Calculated properties

Compound & Space group & Functional & Pressure dependence ∂ν_i/∂P of the highest-frequency vibration [cm-1/GPa] & Grüneisen parameter γ_i of the highest-wavenumber mode & Lowest mode Grüneisen constant from 50 cm-1 upwards & Bulk modulus [GPa] & measured \\
\hline
BN & F-43m & r²SCAN & 3.3 & 1.24 & 1.24 & 392 & bulk modulus = 387 GPa (zincblende, X-ray diffraction under pressure) \\